DFT results

## InAl4SbP4 (space group Cm)
SevenNet-l3i5 (machine-learned potential) results
ΔH_f: -0.4 eV per atom

## CsScTe2 (space group C2/c)
GAM results
conduction-band effective mass: 1.80 m₀

## PbCsBr3 (space group I4/mcm, #140)
SG4 results
atomic volume: 40 Å³/atom
expt.: PbCsBr3 (Pnma): volume = 39.66 Å³/atom (293 K, diffraction)

## Zn2Cu2MgSr (space group P-3m1, #164), at the lattice parameters of SrMgAu2Zn2
HISS results
calculated band-gap energy: 0.0 eV

## AlRhCuNb (space group P4mm, #99)
PBEsol results
remark: without LO-TO splitting
top zone-centre optical mode: 320 1/cm

## ScS (space group P-6m2, #187)
PBEsol results
basal-plane ρ_e-ph at 300 K: 49.35 μΩ·cm
c-axis electron-phonon resistivity at 300 K: 71.58 μΩ·cm
total EPC strength λ: 0.694
conduction-electron mean free path at 300 K: 2.006 nm
expt.: ScS (Fm-3m): resistivity = 20 μΩ cm (300 K); ScS (rocksalt, Fm-3m): electron–phonon coupling constant = 0.61 (ceramic, by McMillan's formula, specific heat with McMillan formula)

## ordered CeMnSi0.5Ge0.5 (space group P4mm, #99)
HSE06 results
calculated band-gap energy: 0.0 eV

## Cs3AuBr2 (space group I4/mmm)
MACE-MPA-0 (machine-learned potential) results
lowest q = 0 optical phonon frequency ν_opt (minus sign if imaginary): 17.82 1/cm

## VTa2CN2 (space group Cm, #8)
r2SCAN results
room-temperature resistivity: 38 μΩ·cm

## Ba2CN2Br2 (space group C2/m, #12), -1% (001) biaxial strain
r²SCAN+D4 results
E_strain: 0.744 meV per atom
average in-plane stress (tensile positive): -0.454 GPa

## CuMgP (space group P6_3mc, #186)
SevenNet-l3i5 (machine-learned potential) results
bulk modulus B_0: 89 GPa

## CrZr2N (space group R-3m, #166)
LDA results
remark: doubtful: it relaxed to a cell whose proportions differ from the given one's by over 8%
average DOS within approximately ±0.2 eV of the Fermi level: 1.009 states/eV per atom
mean Fermi velocity ⟨v_F⟩: 2.533 10⁵ m/s
electron spin polarization in an energy window around E_F: -23.48 %
largest local magnetic moment (spin contribution): 0.631 μB

## Ca4Sr2Te5Se (space group C2/m, #12)
r2SCAN results
reciprocal of the direction-averaged inverse hole effective mass: 0.379 m₀
Γ-point frequency of the computational cell's topmost phonon branch: 207.4 1/cm
mixing energy relative to SrCa2Te3 and SrCa2Se3 in the Immm structure: 10.70 meV per atom

## ordered ZnCl1.5Br0.5 (space group Pmm2, #25)
PET-OMat-S+D3(BJ) (machine-learned potential) results
remark: without LO-TO splitting
top zone-centre optical mode: 299 1/cm

## NbLaSe4 (space group P2/c, #13)
r2SCAN results
density ρ: 5.614 g/cm³
mean nearest-neighbour (NN) spacing: 2.608 angstrom
lattice parameter a: 6.744 angstrom
b: 7.074 angstrom
c-axis lattice parameter: 7.005 angstrom
β (conventional cell): 104.2 °

## Ba3CaFe2Se9 (space group P3m1)
HISS results
remark: not the ground state
calculated band-gap energy: 0.0 eV

## SnVMg (space group P4/nmm, #129), pressure: 4 GPa
r2SCAN results
average DOS within approximately ±0.2 eV of the Fermi level: 0.570 states/eV per atom

## D022 Ni3Mo (space group I4/mmm, #139)
HSE06 results
average DOS within approximately ±0.2 eV of the Fermi level: 0.530 states/eV per atom
mean Fermi velocity ⟨v_F⟩: 4.476 10⁵ m/s
VRH shear modulus G: 102.5 GPa
Hill Young's modulus E_H: 271.5 GPa
c11: 352.9 GPa
c12: 232.2 GPa

## rock-salt CaO (space group Fm-3m), +1.6% biaxial strain in the (111) plane
r²SCAN+D3(BJ)-ATM results
atomic volume: 14 Å³/atom
expt.: unstrained CaO (Fm-3m): volume = 13.91 Å³/atom (diffraction)

## SnAgLa (space group P6_3mc, #186)
PBEsol results
average DOS within approximately ±0.2 eV of the Fermi level: 0.187 states/eV per atom

## Sc2Mg3 (space group R-3m, #166)
PBEsol results
bulk modulus B_0: 43 GPa

## LiBaBi (space group P-6m2)
WC results
conduction-band effective mass: 0.07 m₀

## TiVNb2O8 (space group Immm)
HSE06 results
v_t (polycrystal): 4.593 km/s
Debye characteristic temperature from elastic data: 687.2 K

## ordered Mg0.125Cd0.875S0.125Se0.875 (space group P3m1, #156), -0.5% (0001) biaxial strain
r2SCAN results
calculated smallest valence-to-conduction band gap at the same k-point: 1.225 eV

## Rb2SeCl6 (space group Fm-3m), on the lattice of Rb2SnCl6
vdW-DF-cx results
calculated band-gap energy: 2.2 eV

## Cd3Mg3S2Se4 (space group P-3m1)
LDA results
remark: doubtful: it includes the strain energy of another functional's geometry
ΔH_f: -0.9 eV per atom

## Al2CuV (space group P4/mmm, #123)
PBEsol results
lowest q = 0 optical phonon frequency ν_opt (minus sign if imaginary): 184.2 1/cm
basal-plane ρ_e-ph at 300 K: 9.825 μΩ·cm
c-axis electron-phonon resistivity at 300 K: 8.232 μΩ·cm
total EPC strength λ: 0.122
conduction-electron mean free path at 300 K: 18.91 nm

## kagome-staircase V2Ni3O8
N12 results
largest local magnetic moment (spin contribution): 1.438 μB
expt.: ordered moment = 2.28 μB (single crystal, for Ni, 0.1 K, single-crystal neutron diffraction)

## Cu3Au-type Pt3Cr, +0.75% (001) biaxial strain
LAK results
atomic volume: 15 Å³/atom
expt.: unstrained Pt3Cr (Pm-3m): volume = 14.52 Å³/atom (diffraction)

## ScGe2SbS5 (space group Cm, #8)
r2SCAN results
conduction-band effective mass: 0.38 m₀

## GaPt2Y3 (space group P4/mmm, #123)
PBEsol results
remark: without LO-TO splitting
top zone-centre optical mode: 193 1/cm

## TaTi2ZrGe2 (space group P4mm, #99)
rSCAN results
remark: doubtful: it includes the strain energy of another functional's geometry
ΔH_f: -0.6 eV per atom